DFT results

SrHfO3 (strontium hafnate) in Cmcm, orthorhombic, -1.5% biaxial strain in the (001) plane
functional: DD-r2SCANH+SOC
calculated smallest direct gap: 5.932 eV
measured: SrHfO3 (Pnma): band gap = 6.1 eV (film, spectroscopic ellipsometry)

cubic antiperovskite Ca3PbO
functional: DFT (LDA)
volume: 21.4 Å³ per atom
measured: volume = 22.77 Å³/atom (diffraction)